crystal & symmetry & theory & V/N [Å^3/atom] & experiment \\
\hline
AgFeCrF7 & Cc & r2SCAN+U & 12.8 & - \\
ZrNb3B5 & Cmcm & DFT-PBE & 11.1 & - \\
Zr4CoAl2 & Cmmm & DFT-r2SCAN & 18.9 & - \\
ErRhIrSi2 & P4/nmm & DFT-PBE & 16.6 & - \\
Tm3AuC & Pm-3m & DFT-r2SCAN & 21.3 & - \\
KGd(SeO4)2 & P-3m1 & DFT-r2SCAN & 17.7 & - \\
La2Ir9Pb2B4 & P6/mmm & DFT-r2SCAN & 17.0 & - \\
GdZrNbB6 & P6_3/mmc & DFT-r2SCAN & 10.5 & - \\
Eu2PtAsCl & R3m & DFT-r2SCAN & 25.0 & - \\
TmPdSn & P-62m & DFT-PBE & 21.5 & - \\
CoFeF6 & P-1 & r2SCAN+U & 12.3 & - \\
Te3I2 & C2/m & r2SCAN+D4 & 38.0 & - \\
SrCrP & P4/nmm & r2SCAN+rVV10 & 24.4 & - \\
Ti2ReTc & Fm-3m & DFT-r2SCAN & 14.9 & - \\
Ruddlesden-Popper Sr3Mn2O7 & - & DFT-PBE & 12.3 & - \\
Ba2CaMoO6 & C2/m & r2SCAN+U & 14.8 & Ba2CaMoO6 (Fm-3m): volume = 14.71 Å³/atom (diffraction) \\